Simulation summary

Within revPBE0, InCrBF6 (P1, No. 1) (spins parallel) is found to have a calculated band-gap energy of 4.54 eV.
Within PBEsol+DMFT, BaNiS3 (P63/mmc) is found to have a calculated band-gap energy of 0.00 eV.
Rh4CoSi2 (rhodium cobalt silicide) (R-3m, No. 166) (spins up-up-down) was studied in optB86b-vdW, where its calculated band-gap energy equals 0.00 eV.
Within r2SCAN meta-GGA, Ti7FeN2 (Fm-3m) (remark: not the ground state) is found to have a calculated band-gap energy of 0.00 eV.
Within DFT (PBEsol), EuPdRuGe2 (europium palladium ruthenium germanide) (I-4m2, No. 119) is found to have a calculated band-gap energy of 0.00 eV.
In experiments on BaTiO3 (Pm-3m) at ambient pressure, the band gap is 3.41 eV (thermal gap from high-temperature equilibrium conductivity (above 600 C), conductivity minimum vs PO2). cubic barium titanate (Pm-3m, No. 221) (at 8 GPa) was studied in DFT-LDA, where its calculated band-gap energy equals 1.87 eV.
Experiment gives unstrained Si (4-layer polytype, P63/mmc) a band gap of 1.2 eV (optical transmission). Within sX-LDA, hexagonal diamond silicon (P63/mmc, No. 194) (+2.25% shear strain between [11-20] and [0001]) is found to have a calculated band-gap energy of 0.63 eV.
Pb2Ti2O5 (lead titanium oxide) (P4/mmm, No. 123) was studied in r2SCAN meta-GGA, where its calculated band-gap energy equals 0.00 eV.
Y2AlBN4 (P-6m2, No. 187) (on the lattice of In2AlBN4) was studied in HSE06 hybrid DFT, where its calculated band-gap energy equals 0.00 eV.
Within GAM, AgHg2InSe4 (silver mercury indium selenide) (Fmm2, No. 42) is found to have a calculated band-gap energy of 0.00 eV.
Tl2NbO3F (I4mm, No. 107) (-1.5% uniaxial strain along [100], other dimensions held) was studied in SCAN+rVV10, where its calculated band-gap energy equals 2.20 eV.
Ni6AlTe2 (nickel aluminum telluride) (I4mm, No. 107) (+1.5% uniaxial strain along [001]) was studied in MS-PBEl, where its calculated band-gap energy equals 0.00 eV.